Simulation summary

compound  symmetry  case  method  remark  calculated band gap [eV]  experiment
AsSc₂Te  P6₃/mmc  ε_biax = -3% in the (0001) plane, all other strains zero  TM  -  0.0  -
Li2CdCl2Br2  Cmmm  on the lattice of Li2MgCl2Br2  PBE0  -  5.1  -
Au₂Ga₂ScSr  P3̄m1  -  HSE06  -  0.0  -
Cu₂GaInTe₄  I4̄  -  r2SCAN0  -  2.3  Cu2GaInTe4 (alloy, I-42d): band gap 1.27 eV (film, optical absorption)
Kr  P6₃/mmc  external pressure of 1 GPa  vdW-DF3-opt1  -  7.1  Kr (Fm-3m) at ambient pressure: band gap 11.59 eV
AlCu₂Hf  P6₃/mmc  fixed TiCu₂Al cell  LDA  -  0.0  -
AsGeTe₂Ti₂  P4̄m2  fixed Ti₂SiAsTe₂ cell  HSE06+D3(BJ)  -  0.0  -
CuNbZn  P6̄m2  -  HSE06  -  0.0  -
BaSbY  P4/nmm  fixed BaCaSb cell  HSE06  -  0.0  -
LaS₄Tl₂Y  P2/m  +2.4% biaxial strain parallel to (001)  HSE06  -  2.3  -
CdTa3B8  P6/mmm  -  rev-vdW-DF2  -  0.0  -
half-Heusler GeHfPt  -  -  B3PW91  -  2.1  -
Al₅Nb₃  Fmm2  -  HSEsol  -  0.0  -
GeSbZr  P4/nmm  uniaxial [001] strain of -1%  r2SCAN  -  0.0  -
BaO₅SrZn₃  Amm2  -  LDA  doubtful: so small a gap may close between the k-points  0.0  -
MgOSc₂Zr  P4/mmm  -  HSE06  -  0.0  -
Rh4Ni  I4/m  -  HSE06  -  0.0  -
ScHf2Pt3  P4/mmm  -  HSE06  -  0.0  -
P4O2S2TeSe  Cm  -  HSE06+D3(BJ)  -  1.0  -
Cu₅S₂SeTe₂  R3m  -  r2SCAN+D3(BJ)-ATM  -  0.0  -
GaPO4  I-4  +1% uniaxial strain along [110]  GLLB-SC  -  8.6  unstrained GaPO4 (P3121): band gap 7.1 eV
PSi  P3̄m1  ε_biax = +2% in the (0001) plane, all other strains zero  revM06  -  2.3  unstrained PSi (Cmc21): band gap 1.71 eV
Hf2CrN  P63/mmc  -  PBEsol+DMFT  not the ground state  0.0  -
CsRbSe2  Pmc21  on the lattice of CsRbTe2  PBEsol  -  1.3  -
IrPt₃Rh₄  R3̄m  -  r2SCAN  -  0.0  -
Zr2Pt2GaAs  I-42d  on the lattice of Zr2Pt2GaSb  r2SCAN+rVV10  -  1.2  -
CHf₂N₂V  Cm  -  PBEsol+DMFT  -  0.0  -
AlAuHf  F4̄3m  -  LDA  -  0.7  -
hexagonal GaN  -  uniaxial [11̄00] strain of -2.4%  N12-SX  -  3.4  unstrained GaN (P63mc): band gap 3.4 eV (bulk)
CsH₆InRu  P312  -  LDA  -  2.1  -
Ti2Ru3Al  P4/mmm  -  HSE12s+SOC  -  0.0  -
AsIn₅P₃Sb  Cm  +0.75% biaxial strain parallel to (001)  evGW@r2SCAN  -  0.6  -